Ag10PtAu in Fmmm, No. 69, +1.5% (100) biaxial strain; EAM (force field); mean atomic volume: 16.9 A^3/atom
CaPdF6 in Fm-3m, +3% biaxial strain in the (111) plane; PET-OMat-S (machine-learned potential); E_strained − E_unstrained: 4.448 meV per atom; average of the two in-plane principal stresses (tension taken as positive): 1.325 GPa
CaZrPbO5 in P-1, No. 2, +2.4% uniaxial strain parallel to [100]; HSE06; calculated lowest direct bandgap: 3.058 eV
TiRh2In in Fm-3m, No. 225; LDA; mean density of states in a window of roughly ±0.2 eV centred on EF: 0.921 states/eV per atom; average electron speed at the Fermi level: 2.426 10⁵ m/s
Mg2ZnP2 in P3m1, No. 156; r2SCAN (remark: without LO-TO splitting); highest Γ-point phonon frequency: 363 cm^-1
PtZn3 in Pmm2, No. 25; r2SCAN+SOC; mean atomic volume: 14.1 A^3/atom
As2O2Te in I4/mmm, No. 139; HISS; lowest optical phonon frequency at Γ (imaginary shown as negative): -300.7 cm^-1
Pd4InGaAl4 in C2/m, No. 12, -2% uniaxial strain parallel to [001]; PBEsol (remark: without LO-TO splitting); highest Γ-point phonon frequency: 336 cm^-1
Ba3SrO4 in Pm-3m, No. 221, [110], [001] shear strain component = +1.5%; LDA; E_strained − E_unstrained: 0.528 meV per atom; shear stress σs: 0.582 GPa
YPd5Te in P4/mmm, No. 123; PET-OMat-S (machine-learned potential); lowest optical phonon frequency at Γ (imaginary shown as negative): 86.18 cm^-1
VIr in Pm-3m, No. 221; PBEsol; mean atomic volume: 13.8 A^3/atom; vs experiment: VIr (P4/mmm): volume 13.79 Å³/atom (diffraction)
BiSBr in P21/m, No. 11, -0.8% (100) biaxial strain; r2SCAN+D3(BJ); E_strained − E_unstrained: 0.443 meV per atom; average of the two in-plane principal stresses (tension taken as positive): -0.293 GPa
LiYAuAl in F-43m, No. 216; r2SCAN; directional harmonic mean hole mass ⟨1/mh*⟩⁻¹: 0.303 m₀
BaMnWO6 in P312, -1% uniaxial strain along [11-20]; CHGNet 0.3.0 (machine-learned potential); mean atomic volume: 15.1 A^3/atom
Ti2ZrVGe2 in P-4m2, No. 115, -0.5% (001) biaxial strain; HSEsol; lowest optical phonon frequency at Γ (imaginary shown as negative): 118.5 cm^-1
CsRbSn2O3 in R-3m, No. 166, at 1.5 gigapascals; PBEsol (remark: doubtful); static dielectric constant: 10.0